compound & symmetry & system & functional & remark & result & lab value \\
\hline
Mg4Hg4SeSTe6 & Cm & - & PET-OMat-S (machine-learned potential) & - & polycrystalline shear wave velocity 1.523 km/s; Debye temperature from elastic wave velocities 157.9 K & - \\
LiYS2 & I41/amd & Y_Li×, supercell of 32 atoms & MS-B86bl & doubtful: the moment doesn't fit the electron count, so bands are partly filled on this k-mesh & total spin moment ms of the cell 1.04 μ_B; highest spin magnetic moment among all atomic sites 0.152 μ_B & - \\
PtNiO2 & - & (11-20)-oriented film, around 7 Å in thickness, indices relative to the ordered structure's axes, outermost Ni exchanged for Co & PBEsol & - & mean NN distance 1.895 Å; vertical distance between the top and bottom atoms 5.668 Å; distance from a substituted site to the nearest host atom in the film 1.831 Å & - \\
ilmenite-type zinc metagermanate & - & Au_Ge, substituted fraction x = 1/8 & vdW-DF-cx & doubtful: it includes the strain energy of another functional's geometry & energy of substitution 6.23 eV & - \\
InAlAsSb & P3m1 & neutral Al-on-Sb antisite, 36-atom cell, from the pure elements & BEEF-vdW & doubtful & defect formation enthalpy ΔHf 2.11 eV & - \\
Mg3Se2S & Pm & - & r2SCAN+rVV10 & - & directionally averaged hole effective mass (harmonic mean) 0.684 m0 & - \\
Bi2Si3O9 & P63/m & Ru_Bi, substituted fraction x = 1/4 & r2SCAN & - & total spin moment ms of the cell 1 μ_B; highest spin magnetic moment among all atomic sites 0.663 μ_B & - \\
(001)-oriented AgAl surface & Fd-3m & 6.0 Å slab & r2SCAN & doubtful & DOS within ~0.2 eV of EF 0.318 states/eV per atom & - \\
(101)-oriented Ca4Ga2N surface & I41/amd & 9.3 Å slab & r2SCAN & - & DOS within ~0.2 eV of EF 0.369 states/eV per atom & - \\
CoCu2 & P2/m & - & SevenNet-0 (machine-learned potential) & - & mean atomic volume 11.5 Å³ per atom & - \\
Ti3Fe3As2P & P-6 & - & mBEEF & - & enthalpy of formation -0.76 eV atom⁻¹ & - \\
TiPd2Zn & I4/mmm & - & BLYP & doubtful: the average over energy may be far from the value at the Fermi level itself, and can even change the other way & DOS within ~0.4 eV of EF 0.801 states/eV per atom & - \\
Ca2Au2Zn & - & (100) film, about 11 Å thick (on the ordered crystal's own axes), with Y for the outermost Ca & r2SCAN & doubtful & DOS within ~0.2 eV of EF 0.584 states/eV per atom & - \\
InGa3BNP4 & Cm & - & PBEsol & - & average Ga nearest-neighbor distance 2.229 Å; average In nearest-neighbor distance 2.238 Å & - \\
(10-11)-oriented Ni2AuIn4 surface & R-3m & 7.2 Å slab & LDA & doubtful: it includes the strain energy of another functional's geometry & surface formation energy 1.14 J/m² & - \\
Cs3K2LiBi2 & R-3m & - & PBEsol & - & conduction-band effective mass 0.12 m0 & - \\
Y4PdZn2Al & - & (10-10)-oriented film, film thickness ~7 Å, {211}-oriented with respect to the parent cubic axes, Sn in place of the outermost Al & HSE06 & - & DOS within ~0.2 eV of EF 0.555 states/eV per atom & - \\
(10-10)-oriented LaAuS2 surface & R-3m & 7.7 Å slab & HSE06 & - & mean NN distance 2.441 Å; distance between the top and bottom atomic planes of the slab 7.097 Å & - \\
Sn3Si13 & Cm & neutral Sn vacancy (site 1 of 3), 32-atom cell, Si-rich & r2SCAN+rVV10 & doubtful: it includes the strain energy of another functional's geometry & defect formation enthalpy ΔHf 3.11 eV & - \\
zirconium tritelluride & P21/m & - & rVV10 & - & DOS within ~0.4 eV of EF 0.338 states/eV per atom & - \\
inverse Heusler Fe2CoSi & F-43m & (110) surface, 3.9 Å film & BEEF-vdW & doubtful: it includes the strain energy of another functional's geometry & surface formation energy 2.29 J/m² & - \\
YbPt3 & Pm-3m & - & LAK & - & mean atomic volume 17.2 Å³ per atom & volume 16.55 Å³/atom (diffraction) \\
GaS & C2/m & - & r2SCAN & - & computed band gap 2.26 eV & GaS (phase not stated): band gap 2.5 eV (indirect, bulk) \\
TaCu3Zn2 & P4/mmm & - & vdW-DF-C09 & - & DOS within ~0.4 eV of EF 0.413 states/eV per atom & - \\